{"compound": "hafnium vanadium sulfide (HfVS₄)", "space_group": "P4̄m2", "method": "DFT (PBE)", "density of states within about 0.2 eV of the Fermi level [states/eV per atom]": 0.529, "spin polarisation near the Fermi level [%]": 86.29, "largest spin moment on one atom [μB]": 1.272}
{"compound": "Co-Ir compound Co₂Ir", "space_group": "I4/mmm", "method": "DFT (PBE)", "remark": "not the ground state; doubtful", "density of states within about 0.2 eV of the Fermi level [states/eV per atom]": 1.449}
{"compound": "silver gallium vanadium telluride (Ag₂GaVTe₄)", "space_group": "I4̄", "method": "DFT-LDA", "calculated band gap [eV]": 0.00}
{"compound": "Ge₅Si₁₁", "space_group": "Pm", "system": "-0.5% (001) biaxial strain", "method": "MACE-MPA-0 (machine-learned potential)", "energy relative to the unstrained cell [meV/atom]": 0.629, "mean in-plane stress, positive in tension [GPa]": -0.950}
{"compound": "Ga₃Se₂S", "system": "two-dimensional (2D) nanosheet", "method": "PBE0@PBE", "calculated band gap [eV]": 3.66}
{"compound": "half-Heusler DyNiSb", "method": "MACE-MPA-0 (machine-learned potential)", "volume [Å³/atom]": 21.5, "lab value": "volume = 20.92 Å³/atom (diffraction)"}
{"compound": "Sc-Cu compound ScCu₂", "space_group": "P6/mmm", "system": "external pressure of 3 GPa", "method": "SevenNet-0 (machine-learned potential)", "volume [Å³/atom]": 15.4}
{"compound": "WMoSSe3", "space_group": "Cm", "system": "+1.8% shear strain between [010] and [100]", "method": "HSE06@PBE", "remark": "doubtful: the k-points may have missed a band edge, or a crossing of bands", "calculated smallest direct gap [eV]": 1.790}